{"compound": "zinc-blende GaAs", "space_group": "F-43m", "system": "-3% uniaxial strain along [111]", "method": "GFN1-xTB (tight binding)", "remark": "without LO-TO splitting", "maximum zone-center phonon frequency (no LO-TO splitting) [cm^-1]": 229, "experiment": "unstrained GaAs (F-43m): highest zone-centre phonon = 269.1 cm⁻¹ (polycrystal, 295 K, micro-Raman)"}
{"compound": "cubic rubidium germanium iodide", "system": "lattice parameters set to CsGeI₃ values", "method": "LDA", "calculated energy gap [eV]": 0.52}
{"compound": "IrNiSi₄", "space_group": "R3̄m", "method": "optB86b-vdW", "D(E) averaged from about 0.2 eV below to about 0.2 eV above E_F [states/eV per atom]": 0.223}
{"compound": "AlO₆Sc₃", "space_group": "Cm", "method": "GGA-PBE", "mean atomic volume [Å^3/atom]": 11.6}
{"compound": "GaVO₄ (gallium vanadate)", "space_group": "Pmc2₁", "method": "GGA-PBE", "heat of formation [eV per atom]": -1.98}
{"compound": "w-boron nitride", "space_group": "P6₃mc", "method": "HSE06+D3(BJ)", "calculated lowest direct band-gap energy E_dir [eV]": 9.970, "experiment": "BN (hexagonal (layered), P63/mmc): smallest direct gap = 6.42 eV (film, 300 K, photocurrent excitation spectroscopy)"}
{"compound": "Al₂NbRu₄Ti", "space_group": "R3̄m", "system": "biaxially strained by +1% in the (0001) plane", "method": "r²SCAN+rVV10", "D(E) averaged from about 0.2 eV below to about 0.2 eV above E_F [states/eV per atom]": 0.544}
{"compound": "C₄Nb₃Si₂Ti₃", "space_group": "P3m1", "method": "SevenNet-l3i5 (machine-learned potential)", "mean atomic volume [Å^3/atom]": 12.7}
{"compound": "LaAlO₃ (lanthanum aluminate)", "space_group": "Imma", "system": "applied [100]–[010] shear of +1.12%", "method": "GGA-PBEsol", "static dielectric constant ε_0": 26.2, "experiment": "unstrained LaAlO3 (phase not stated): static permittivity = 25 (at microwave frequencies)"}
{"compound": "BaCuSF", "space_group": "P4/nmm", "method": "GGA-PBEsol", "calculated energy gap [eV]": 1.50, "experiment": "band gap = 3.2 eV (optical measurement)"}
{"compound": "Co₃PdPt₂", "space_group": "P3m1", "method": "revPBE", "mean atomic volume [Å^3/atom]": 13.8}
{"compound": "BSb (boron antimonide)", "space_group": "P6̄m2", "method": "HSE06@PBE", "remark": "doubtful: the step to a band edge, which was taken from another method's bands, may not hold here", "calculated energy gap [eV]": 0.28}
{"compound": "CdMnTe2", "space_group": "Cm", "system": "-0.75% biaxial strain in the (001) plane", "method": "GGA-PBEsol", "maximum local spin moment [μB]": 4.104, "strain energy E_s [meV/atom]": 0.765, "mean in-plane stress (negative in compression) [GPa]": -0.491}
{"compound": "Al₄Pt₃", "space_group": "C2/m", "method": "r²SCAN", "D(E) averaged from about 0.2 eV below to about 0.2 eV above E_F [states/eV per atom]": 0.199}
{"compound": "Ag₃Cd₂Eu", "space_group": "Cmmm", "system": "lattice parameters set to EuAg₃Au₂ values", "method": "LDA (VWN)", "maximum local spin moment [μB]": 6.737}
{"compound": "LaLiO₄V", "space_group": "P4/nmm", "system": "AFM, alternating (100) planes", "method": "GGA-PBE", "calculated density [g/cm³]": 5.134, "mean NN distance [Å]": 2.027}
{"compound": "AlBP2", "space_group": "C2/m", "method": "LAK", "D(E) averaged from about 0.2 eV below to about 0.2 eV above E_F [states/eV per atom]": 0.229}
{"compound": "rutile tin dioxide", "space_group": "P4₂/mnm", "system": "[001] axis strained uniaxially by +0.8%", "method": "HSE", "calculated energy gap [eV]": 2.78, "experiment": "unstrained SnO2 (rutile, P42/mnm): band gap = 3.6 eV (single crystal)"}
{"compound": "Cd₅SSe₅Zn", "space_group": "Pm", "system": "[010] axis strained uniaxially by +2.4%", "method": "GGA-PBE", "calculated lowest direct band-gap energy E_dir [eV]": 0.499}
{"compound": "Ba₂CaO₆Te", "space_group": "I4/m", "method": "GGA-PBE", "remark": "without LO-TO splitting", "maximum zone-center phonon frequency (no LO-TO splitting) [cm^-1]": 702, "experiment": "Ba2CaO6Te (Fm-3m): highest zone-centre phonon = 748 cm⁻¹ (powder, Raman)"}
{"compound": "Mg2ZrGeO6", "space_group": "Pmm2", "method": "PBE0", "calculated lowest direct band-gap energy E_dir [eV]": 5.054}
{"compound": "AlC₂Ga₂", "space_group": "I4/mmm", "method": "GGA-PBEsol", "calculated density [g/cm³]": 5.293, "mean NN distance [Å]": 2.048, "lattice parameter along the a axis [Å]": 3.084, "c-axis length [Å]": 12.56, "average nearest-neighbor distance at the 2-coordinate Al site [Å]": 1.956}
{"compound": "SiO₂ (silica)", "space_group": "C2/c", "system": "biaxially strained by -2.25% in the (001) plane", "method": "non-SCC DFTB (tight binding)", "mean atomic volume [Å^3/atom]": 13.3, "experiment": "unstrained SiO2 (C2/c): volume = 17.22 Å³/atom (diffraction)"}
{"compound": "ordered Mg₀.₂₅Zn₀.₇₅O", "space_group": "P3m1", "system": "[0001] axis strained uniaxially by +1.5%", "method": "LDA", "strain energy E_s [meV/atom]": 1.173, "σ_uniaxial (tensile > 0) [GPa]": 2.188}
{"compound": "La₃O₆Sc", "space_group": "R3̄", "system": "biaxially strained by -1% in the (112̄0) plane", "method": "GGA-PBE", "calculated lowest direct band-gap energy E_dir [eV]": 4.100}
{"compound": "AuInSn₂", "space_group": "P3̄m1", "method": "GGA-PBEsol", "mean atomic volume [Å^3/atom]": 25.5}
{"compound": "B2 MgAu", "space_group": "Pm-3m", "method": "GGA-PBEsol", "calculated density [g/cm³]": 10.64, "mean NN distance [Å]": 2.820, "lattice parameter along the a axis [Å]": 3.257, "average nearest-neighbor distance at the 8-coordinate Au site [Å]": 2.820, "experiment": "a = 3.266 Å (CsCl type (B2))"}
{"compound": "NbSi₄Ti", "space_group": "Amm2", "method": "GGA-PBEsol", "remark": "doubtful: it includes the strain energy of another functional's geometry", "heat of formation [eV per atom]": -0.58}
{"compound": "L12 trinickel aluminide", "method": "vdW-DF", "remark": "doubtful: the smearing may have much effect on the result", "total magnetic moment per atom [μB per atom]": 0.10, "experiment": "saturation moment per atom = 0.0563 μB (magnetization measurement)"}
{"compound": "TiSiO₄ (titanium orthosilicate)", "space_group": "P2", "method": "rigid-ion Morse (force field)", "lowest optical-branch frequency at the BZ center (negative for an imaginary mode) [cm^-1]": 32.23}
{"compound": "Cs₂S₃ (dicesium trisulfide)", "space_group": "Cmc2₁", "system": "applied [010]–[001] shear of +1.8%", "method": "GGA-PBEsol", "calculated lowest direct band-gap energy E_dir [eV]": 1.347}
{"compound": "Ge3SSeTe", "space_group": "Cm", "system": "+0.8% uniaxial strain along [001]", "method": "GGA-PBE", "strain energy E_s [meV/atom]": 0.122, "σ_uniaxial (tensile > 0) [GPa]": 0.226}